DFT results

- O3 Ti2 [Ia-3]: MACE-MPA-0 (machine-learned potential) volume 10.7 Å³/atom; vs experiment: O3 Ti2 (R-3c): volume 10.53 Å³/atom (diffraction)
- face-centered cubic Rh, uniaxial [110] strain of +1%: r2SCAN volume 13.8 Å³/atom; vs experiment: unstrained Rh (Fm-3m): volume 13.75 Å³/atom (diffraction)
- NbW3S5Te3 [P3m1], -1.5% biaxial strain in the (0001) plane: r2SCAN+D3(BJ) volume 20.3 Å³/atom
- Ag3 Ga2 In1 Se6 [C2/m]: r2SCAN volume 21.1 Å³/atom
- monoclinic CoGe: optPBE-vdW volume 13.5 Å³/atom
- Ga1 Rh1 V6 [Pm-3]: PBEsol volume 13.1 Å³/atom
- Ga2 N1 P3 Sb2 [P3m1]: r2SCAN volume 22.0 Å³/atom
- C4 Hf1 W2 Zr1 [C2/m]: BLYP volume 11.9 Å³/atom
- As3 La2 Pd1 Rh4 [P-4m2]: MACE-MPA-0 (machine-learned potential) volume 18.8 Å³/atom
- Cu2 Ga1 In5 P4 S4 [I-42m]: HSE06 volume 22.9 Å³/atom
- La1 Na1 O6 Zr2 [Pmn2_1]: PBEsol volume 13.3 Å³/atom
- MgCo4Ga3 [P4/mmm]: PBEsol volume 11.7 Å³/atom
- Si2 Sr3 Zn4 [C2/m], 1.5 GPa: PBEsol volume 22.5 Å³/atom
- Bi2 Pb7 [P-31m]: r2SCAN volume 31.4 Å³/atom
- AgGaP2Se6 [P-31c], +1% biaxial strain in the (0001) plane: HSE06+D3 volume 24.4 Å³/atom; vs experiment: unstrained AgGaP2Se6 (P-31c): volume 23.44 Å³/atom (diffraction)
- Cd7MgS6Se2 [P3m1]: HSE06 volume 26.0 Å³/atom
- Fe2CoPdNi4 [P4/mmm]: SevenNet-0 (machine-learned potential) volume 11.6 Å³/atom
- Ag1 Y1 [Cmcm]: SevenNet-0 (machine-learned potential) volume 24.8 Å³/atom; vs experiment: Ag1 Y1 (Pm-3m): volume 23.70 Å³/atom (diffraction)
- Al3 As6 Ga2 In1 [P3m1], uniaxial [11-20] strain of -0.8%: PBEsol volume 23.7 Å³/atom
- Ag1 In1 Se2 [R-3m], uniaxial [11-20] strain of +1%: r2SCAN volume 22.6 Å³/atom; vs experiment: unstrained Ag1 In1 Se2 (I-42d): volume 27.00 Å³/atom (diffraction)
- Cr5 V3 [Im-3m]: r2SCAN volume 12.0 Å³/atom
- In1 O8 Sc1 Ta2 [P2]: r2SCAN volume 11.9 Å³/atom
- Cu6 Ge1 [R-3m], 6 GPa: PBEsol volume 11.5 Å³/atom
- Cs2 Pb2 S1 Te2 [C2/m]: r2SCAN volume 44.6 Å³/atom